When a sheet of Sn4S5Se3 (+1% uniaxial strain in its plane, at right angles to a shortest lattice vector, other dimensions held) is calculated with DFT (LDA), the computed VBM–CBM gap is 0.91 eV.

When LaGa2 [P6/mmm] (on the lattice of LaCu2) is calculated with PBEsol+SOC, the computed VBM–CBM gap is 0.00 eV.

When cubic perovskite PbSnO3 is calculated with HSE06@PBE, the computed VBM–CBM gap is 3.38 eV. When PbSnO3 (Fd-3m) is measured, the band gap is 2.8 eV (powder, UV-vis diffuse reflectance).

When Al7P3As2Sb2 [R3m] is calculated with B3LYP, the computed VBM–CBM gap is 1.63 eV.

When tetragonal Sn3CGe2 [I-4m2] ((001) biaxial strain, ε = +0.75%) is calculated with PBEsol+D3, the computed VBM–CBM gap is 0.00 eV.

We ran DFT-PBE on ZnIn2 [I4/mcm] (+0.8% uniaxial strain along [001]) and found that its computed VBM–CBM gap is 0.00 eV.

When hexagonal WS2 [P63/mmc] (ε = +2.4% along [11-20], all other strain components zero) is calculated with B3PW91, the computed VBM–CBM gap is 1.86 eV. Experiment gives unstrained WS2 (2H, P63/mmc) a band gap of 1.35 eV (bulk).

When tetragonal MgMnO2 [P4/mmm] (lattice parameters set to MgFeO2 values) is calculated with DFT (LDA), the computed VBM–CBM gap is 0.00 eV.

When Lu2Zr2O7 [Fd-3m] (on the lattice of Sc2Zr2O7) is calculated with r2SCAN+D3(BJ), the computed VBM–CBM gap is 2.59 eV.

We ran DFT-PBE on monoclinic In2GaAlAs4 [Pm] ((100) biaxial strain, ε = +1.5%) and found that its computed VBM–CBM gap is 0.00 eV.

When MnCoPd3Pt3 [Pmm2] (on the lattice of MnCoPd3Ni3) is calculated with DFT-PBEsol, the computed VBM–CBM gap is 0.00 eV.

We ran PBEsol+U on cubic Zr3SiO8 [P-43m] and found that its computed VBM–CBM gap is 3.95 eV.

We ran DFT-HSE06 on cubic Ba2BiTaO6 [Fm-3m] (+1.6% biaxial strain in the (001) plane, other dimensions held) and found that its computed VBM–CBM gap is 3.82 eV. Experiment gives Ba2BiTaO6 (R-3) a band gap of 3.2 eV (film, 40 nm, optical absorption).

We ran HSE06@PBE on Cs2MoNaF6 [Fm-3m] (+2.4% biaxial strain in the (111) plane, other dimensions held) and found that its computed VBM–CBM gap is 4.01 eV.

We ran GW (G₀W₀@PBE) on tetragonal InGaAl2N4 [I-4] and found that its computed VBM–CBM gap is 3.48 eV.

When CdNiCl4 [C2/m] is calculated with PBE0, the computed VBM–CBM gap is 5.11 eV.

When Li2La2SnSi2 [Cmc21] is calculated with HSE06+D3(BJ), the computed VBM–CBM gap is 0.00 eV.

We ran PBE+rVV10L on a two-dimensional (2D) nanosheet of GeSb2Se2Te2 and found that its computed VBM–CBM gap is 0.64 eV.

We ran PBE0@PBE on post-perovskite Ga2O3 and found that its computed VBM–CBM gap is 3.44 eV. When Ga2O3 (β, monoclinic) is measured, the band gap is 4.8 eV (approximate).

We ran GW (G₀W₀@PBEsol) on tetragonal ordered MgS0.25Te0.75 [P-4m2] ((001) biaxial strain, ε = +1.5%) and found that its computed VBM–CBM gap is 3.24 eV.

We ran TPSS on Pb3Zr2TiO9 [Pm] and found that its computed VBM–CBM gap is 2.47 eV.

We ran DFT-r2SCAN on a two-dimensional (2D) nanosheet of AlVSe4 (under an in-plane biaxial strain of -0.75%) and found that its computed VBM–CBM gap is 0.00 eV.

We ran DFT (LDA) on orthorhombic ordered Sn0.2Si0.8C [Imm2] ((001) biaxial strain, ε = +1%) and found that its computed VBM–CBM gap is 0.97 eV.

We ran DFT-HSE06 on rhombohedral In4NP3 [R3m] (ε_[1-100] = -3%, uniaxial) (remark: doubtful: the step to a band edge, which was taken from another method's bands, may not hold here) and found that its computed VBM–CBM gap is 0.00 eV.